rock-salt CaTe in Fm-3m, -3% biaxial (111) strain at constant perpendicular cell length by hybrid DFT (HSE06) => computed band gap 1.94 eV [expt.: unstrained CaTe (Fm-3m): optical gap = 4.1 eV]
InP, (001) biaxial strain, ε = +0.75% by DFT (PBEsol) => computed band gap 0.48 eV [expt.: unstrained InP (cubic (-43m), F-43m): band gap = 1.35 eV]
dolomite C2CaMgO6 by HSE06@PBE => computed band gap 7.27 eV
N3Rb in P4/mmm, 12 GPa by PBE0 => computed band gap 5.73 eV
CuInPt2 in P4/mmm by optB88-vdW => computed band gap 0.00 eV
rock-salt LaSb in Fm-3m by SCAN => computed band gap 0.00 eV [expt.: band gap = 0 eV (NaCl type, a metal, no gap)]
CCaN2 in R-3m by DFT (r2SCAN) => computed band gap 3.99 eV
Al2GaInN4 in P-42m by PBE0@PBE => computed band gap 3.77 eV
α-quartz O2Si in P3_121, +3.6% strain along [0001], no Poisson relaxation by PBEsol+D3 => computed band gap 5.75 eV [expt.: unstrained O2Si (quartz, P3121): band gap = 9.0 eV (approximate)]
SiGe in Pmma, -0.5% biaxial strain in the (001) plane by GW (G0W0@PBE) => computed band gap 0.79 eV [expt.: Si0.5Ge0.5 (alloy, amorphous): optical gap = 1.43 eV (film, hydrogenated a-Si,Ge:H, about 50 at.% Ge, magnetron sputtered, Tauc plot)]
SSeZn2 in P-4m2, +4.5% biaxial (001) strain at constant perpendicular cell length by PBE0@PBE => computed band gap 3.05 eV
TeZn, 3 GPa by PW91 => computed band gap 1.54 eV [expt.: TeZn (F-43m) at ambient pressure: band gap = 2.3 eV (bulk)]
AlN4Sc3 in I4/mmm, (001) biaxial strain, ε = -0.5% by DFT (PBEsol) => computed band gap 0.26 eV
C in R-3m, 4 GPa by rev-vdW-DF2 => computed band gap 0.00 eV [expt.: C (phase not stated) at ambient pressure: band gap = 5.48 eV (extrapolated to 0 K)]
Cu3Au-type InPt3 by revPBE => computed band gap 0.00 eV [expt.: band gap = 0 eV (Cu3Au type, a metal, no gap)]
AlB2-type TaB2 in P6/mmm, at 9 GPa by DFT (PBE) => computed band gap 0.00 eV [expt.: TaB2 (P6/mmm) at ambient pressure: band gap = 0 eV (metallic, no gap)]